First-principles data

crystal & space group & system & theory & result & measured \\
\hline
cubic perovskite BaRuO3 & Pm-3m & at 2 GPa & PBEsol & V/N 12 Å³ per atom & BaRuO3 (R-3m) at ambient pressure: volume = 13.78 Å³/atom (diffraction) \\
Nb$_{3}$MoO$_{8}$ & Cmmm & - & PBEsol & density of states within about 0.4 eV of the Fermi energy 0.463 states/eV per atom; spin polarization near the Fermi level 0.34 %; largest single-site spin moment (m$_{max}$) 0.763 Bohr magnetons & - \\